DFT results

cubic Cl6 Cs2 In1 K1 (Fm-3m) by r2SCAN → cell length a 10.97 angstrom
hexagonal Ge2 Pt2 Zn3 (P6₃/mmc) by r2SCAN → cell length a 4.209 angstrom, length of lattice vector c 15.09 angstrom
MgAl2GeO6 (C2/c) by HSE06 → cell length a 8.758 angstrom, cell length b 10.21 angstrom, length of lattice vector c 5.542 angstrom
rhombohedral As3 Cd4 Na1 (R-3m) by r2SCAN → cell length a 4.475 angstrom, length of lattice vector c 33.99 angstrom; vs experiment: a = 4.455, c = 33.681 Å (200 K, diffraction)